First-principles data

* SrCu2TiSe4 (Ama2): PET-OMAD-S (machine-learned potential) (remark: without LO-TO splitting) top optical phonon 338 cm⁻¹
* ZnAl2S2Se2 (Cmm2): PBE (remark: without LO-TO splitting) top optical phonon 432 cm⁻¹
* MgCdI4, sheet: PET-OMAD-S (machine-learned potential) (remark: without LO-TO splitting) top optical phonon 237 cm⁻¹
* KLuS2 (R-3m), at 2 GPa: PBE (remark: without LO-TO splitting) top optical phonon 284 cm⁻¹ [observed: KLuS2 (R-3m) at ambient pressure: highest zone-centre phonon = 287 cm⁻¹ (single crystal, 300 K, Raman)]